DFT results

GaInSSe [R3m, No. 160], isolated sheet, 2L
functional: rev-vdW-DF2
remark: doubtful
conduction band minimum below the vacuum level: 4.85 eV

Co2Cu [P-3m1]
functional: DFT-r2SCAN
electronic density of states near the Fermi level (within about 0.4 eV): 0.635 states/eV per atom
near-E_F spin polarization: -57.53 %
maximum local spin moment: 1.807 μ_B

ordered GaTe0.5Se0.5 [R3m, No. 160], isolated sheet, 2L
functional: PBE+D3(BJ)
calculated minimum direct band gap: 0.961 eV
lab value: GaTe0.5Se0.5 (alloy, monoclinic, C2/m): band gap = 1.8 eV (nanostructure, photoluminescence)

SnZnPd2La2 [Pc, No. 7], point defect Pd(Sn)⁰, supercell of 24 atoms
functional: vdW-DF-cx
electronic density of states near the Fermi level (within about 0.4 eV): 0.665 states/eV per atom

NbVAs2Br2 [Cm, No. 8], isolated sheet, 2L
functional: PBE+D3(BJ)
remark: doubtful
work function: 4.07 eV

W3MoSi8 [Cmmm], Al substituting for Si (next to 1 Mo, 5 Si and 4 W), 1 in 24
functional: PET-OMat-S (machine-learned potential)
substitution energy E_sub: 0.13 eV

CuI [P3m1, No. 156], isolated sheet, 1-layer slab
functional: DFT (LDA)
effective mass of electrons: 0.30 m0

ReSTe [I-4m2, No. 119], point defect V(S)⁰, supercell of 24 atoms
functional: PBE0
remark: doubtful: the moment doesn't fit the electron count, so bands are partly filled on this k-mesh
calculated widest DOS gap near the Fermi level E_F: 0.280 eV
calculated ε(lowest unoccupied) − ε(highest occupied): 0.000 eV
total magnetization of the cell: 1.5 μ_B
maximum local spin moment: 0.656 μ_B

PdTiSi2 (100) [Pmn2_1, No. 31], 5.9 Å thick film
functional: WC
electronic density of states near the Fermi level (within about 0.2 eV): 0.661 states/eV per atom

Y2O2Se (11-20) [P-3m1, No. 164], 7.7 Å thick film
functional: DFT (LDA)
remark: doubtful: it includes the strain energy of another functional's geometry
E_surf: 1.29 J/m²

AlAs [I-4m2, No. 119], with +1.5% equibiaxial strain applied parallel to (001)
functional: DFT-PBE
a: 4.114 Å
lattice parameter c: 5.651 Å

BiZn [Pbca, No. 61]
functional: DFT-PBE
electronic density of states near the Fermi level (within about 0.4 eV): 0.122 states/eV per atom

ZnPb2SnO5 [P3m1], N substituting for O (site 2 of 5), 1 in 20
functional: rev-vdW-DF2
substitution energy E_sub: 3.42 eV

ε-FeSi [P2_13, No. 198], point defect Co(Fe), with 12.5% cobalt
functional: DFT-PBEsol
remark: doubtful
total magnetization of the cell: 1.003 μ_B

orthorhombic BaCl2 [Pnma, No. 62], point defect V(Ba)⁰, supercell of 24 atoms
functional: DFT-PBE
total magnetization of the cell: 1.998 μ_B

KI, (001) film, about 10 Å thick, with Na for the outermost K
functional: r2SCAN+D4
ionization energy: 6.41 eV